First-principles data

cubic intermetallic LaPt4In (F-43m, #216), (001) in-plane biaxial strain of -0.5%
functional: MACE-MPA-0 (machine-learned potential)
ΔE vs. the undeformed cell: 0.505 meV per atom
mean in-plane stress (negative in compression): -0.843 GPa

monoclinic Ga5InP3As3 (Cm, #8), (001) in-plane biaxial strain of -2.25%
functional: r2SCAN
electron effective mass: 0.14 m0

orthorhombic palladium molybdenum sulfide (PdMoS4) (Imma, #74)
functional: PBEsol
ρ: 4.797 g/cm3
mean nearest-neighbour distance: 2.386 Å
lattice constant a: 6.451 Å
unit cell dimension b: 7.212 Å
unit cell dimension c: 9.838 Å
average distance from the Pd site to its 6 nearest neighbors: 2.401 Å

monoclinic Sn4SSeTe2 (C2/m, #12)
functional: SevenNet-0 (machine-learned potential)
atomic volume: 29 A^3/atom

orthorhombic tin zirconium nitride (Sn3Zr3N8) (Imm2, #44)
functional: MACE-MPA-0 (machine-learned potential)
remark: without LO-TO splitting
maximum zone-center phonon frequency (no LO-TO splitting): 637 cm-1

tetragonal strontium scandium niobium oxide (SrSc2NbO6) (P4/mmm, #123), at a pressure of 3 GPa
functional: PW91
density of states N(E) averaged over approximately EF ± 0.2 eV: 0.295 states/eV per atom

orthorhombic SiGe (Pmma, #51)
functional: GW (G0W0@PBEsol)
calculated direct band gap: 1.033 eV

Ge2MoCrS6, two-dimensional crystal
functional: PBEsol
remark: not the ground state
density of states N(E) averaged over approximately EF ± 0.2 eV: 0.392 states/eV per atom
spin polarization near the Fermi level: 51.75 %
maximum atom-resolved spin moment: 2.611 μ_B

trigonal WNbCN (P3m1, #156), (0001) in-plane biaxial strain of +2.4%
functional: WC
density of states N(E) averaged over approximately EF ± 0.4 eV: 0.411 states/eV per atom

cubic InB3Sb4 (P-43m, #215)
functional: vdW-DF-cx
remark: without LO-TO splitting
maximum zone-center phonon frequency (no LO-TO splitting): 521 cm-1

monoclinic thallium zinc hafnium sulfide (Tl2ZnHfS4) (C2/m, #12)
functional: LDA
hole effective mass (harmonic mean over directions): 0.562 m0

CuBiSbCl (P3m1)
functional: PET-MAD-S 1.6+D3(BJ) (machine-learned potential)
atomic volume: 29 A^3/atom

δ-TiN, at a pressure of 6 GPa
functional: GFN1-xTB (tight binding)
atomic volume: 9 A^3/atom
experiment: TiN (Fm-3m) at ambient pressure: volume = 9.51 Å³/atom (diffraction)

MoAl3 (I4/mmm)
functional: LDA
density of states N(E) averaged over approximately EF ± 0.2 eV: 0.746 states/eV per atom
average Fermi velocity: 3.161 10⁵ m/s

hexagonal GaBN2 (P-6m2, #187)
functional: LDA
hole effective mass (harmonic mean over directions): 0.551 m0
polycrystalline shear modulus in the Voigt-Reuss-Hill approximation: 36.12 GPa
Young's modulus E in the Hill approximation: 97.97 GPa
elastic tensor component C11: 463.0 GPa
elastic tensor component C12: 380.1 GPa

lead iodide (PbI2), two-dimensional crystal
functional: HSE06
ionization potential: 6.8 eV